DFT results

With DFT (PBEsol), we obtain for GaMnSc$_{2}$ [P4/mmm] an E$_{form}$ of -0.29 eV per atom.

With DFT (PBEsol), we obtain for AlC$_{2}$CdZr$_{4}$ [P-6m2] a density of states within about 0.2 eV of the Fermi energy of 0.593 states/eV per atom.

Calculations on NaNbO$_{2}$ [P-6m2] with HISS+SOC yield a calculated minimum direct energy gap of 2.859 eV, a hole eff. mass (directional harmonic avg.) of 0.696 m0, a Voigt–Reuss–Hill shear modulus of 91.11 GPa, a Hill Young's modulus E$_{H}$ of 231.4 GPa, a second-order elastic constant C$_{11}$ of 419.1 GPa and a second-order elastic constant C$_{12}$ of 122.9 GPa.

Calculations on Ga2PAs [Cm] (+3% biaxial strain in the (010) plane) with evGW0@r2SCAN yield a calculated minimum direct energy gap of 1.632 eV. As measured, GaP0.5As0.5 (alloy, F-43m) has a smallest direct gap of 2.04 eV (polycrystal, 1e+17 carriers per cm³, 300 K, electroreflectance).

Calculations on Rb₃ErV₂O₈ [P3̄m1, trigonal] (+1.2% biaxial strain parallel to (112̄0)) with r2SCAN meta-GGA (remark: not the ground state) yield a net magnetization of 0.21 μB/atom.

Calculations on B11 AgTi [P4/nmm] (uniaxial strain ε = -1.6% along [110]) with EAM (force field) yield an elastic strain energy of 0.614 meV/atom and a tension-positive uniaxial stress of -0.578 GPa.

Calculations on MgTe [P42/mnm] (+1% uniaxial strain along [100], other dimensions held) with RS-DDH yield an absorption edge at α = 10 μm⁻¹ of 4.335 eV, a reflectance at 589 nm of 15.24 %, an index of refraction n for 589 nm light of 2.281, an imaginary part of the refractive index at 589 nm of 0.000, an index of refraction n for 193 nm light of 2.227 and an imaginary part of the refractive index at 193 nm of 2.122.

Calculations on Al$_{2}$GeS [I-42d] (external pressure of 4 GPa) with HSE06 hybrid DFT yield a cell parameter a of 5.466 Å, a lattice constant c of 11.13 Å, a mass density of 3.170 g/cc, an average nearest-neighbour interatomic distance of 2.378 Å, a shortest bond length from S to its first coordination sphere of 2.375 Å and a d$_{max}$ from S to its first coordination shell of 2.375 Å.

Calculations on TiBi [P63/mmc] (started as NiAs type) with OFR2 yield a density of states within about 0.2 eV of the Fermi energy of 0.925 states/eV per atom, a ⟨v$_{F}$⟩ of 2.253 10⁵ m/s and an E − E(CsCl-type) of -221.7 meV/atom.

With PET-OMat-S (machine-learned potential), we obtain for Pb$_{6}$SSe$_{4}$Te [Cm] (external pressure of 4.5 GPa) a volume of 27.9 Å3/atom.

With HSE06+D3, we obtain for C$_{10}$H$_{15}$N$_{3}$O$_{8}$ [P1] a volume of 8.5 Å3/atom. Experiment gives C10H15N3O8 (P1) a volume of 8.78 Å³/atom (291 K, diffraction).

With r2SCAN meta-GGA, we obtain for MgPd5Al4 [P4/mmm] (-1% biaxial strain in the (100) plane) a lattice constant c of 15.41 Å, a mass density of 7.633 g/cc, an average nearest-neighbour interatomic distance of 2.629 Å, a shortest bond length from Mg to its first coordination sphere of 2.781 Å, a d$_{max}$ from Mg to its first coordination shell of 3.165 Å and a (100) out-of-plane strain of 1.298 %.